{"formula": "ordered ZrS0.5Se0.5Te", "sg": "P3m1", "case": "at 0.5 GPa", "xc": "SOGGA11", "calculated E_gap [eV]": 0.00}
{"formula": "B2 InRh", "case": "-3% biaxial strain in the (001) plane", "xc": "BEEF-vdW", "remark": "without LO-TO splitting", "top zone-centre optical mode [cm-1]": 174}
{"formula": "S2Sb2Se", "sg": "R-3m", "xc": "HSE06+D3", "volume per atom [Å^3/atom]": 25.4}
{"formula": "ordered Ta0.5Nb0.5SiC2", "sg": "P3m1", "case": "-4.5% biaxial strain in the (10-10) plane", "xc": "r2SCAN+rVV10", "remark": "doubtful", "density of states within about 0.2 eV of the Fermi energy [states/eV per atom]": 0.298}
{"formula": "C54 titanium disilicide", "sg": "Fddd", "case": "-1.6% biaxial strain in the (100) plane", "xc": "DFT (r2SCAN)", "room-temperature resistivity [μΩ·cm]": 10.1, "lab value": "unstrained TiSi2 (C54, Fddd): resistivity = 15 μΩ cm (approximate)"}
{"formula": "Al4CuGa2Y", "sg": "P4/mmm", "xc": "DFT (LDA)", "ΔEf [eV/atom]": -0.34}
{"formula": "Ir5Mo", "sg": "Cmmm", "case": "at 8 GPa", "xc": "PET-OMat-S (machine-learned potential)", "remark": "without LO-TO splitting", "top zone-centre optical mode [cm-1]": 239}
{"formula": "Cs2AgBiBr6 (cesium silver bismuth bromide)", "sg": "Fm-3m", "case": "+1% biaxial strain in the (001) plane", "xc": "M11", "calculated minimum direct energy gap [eV]": 7.851, "lab value": "Cs2AgBiBr6 (Fm-3m): smallest direct gap = 2.5 eV (film, optical absorption)"}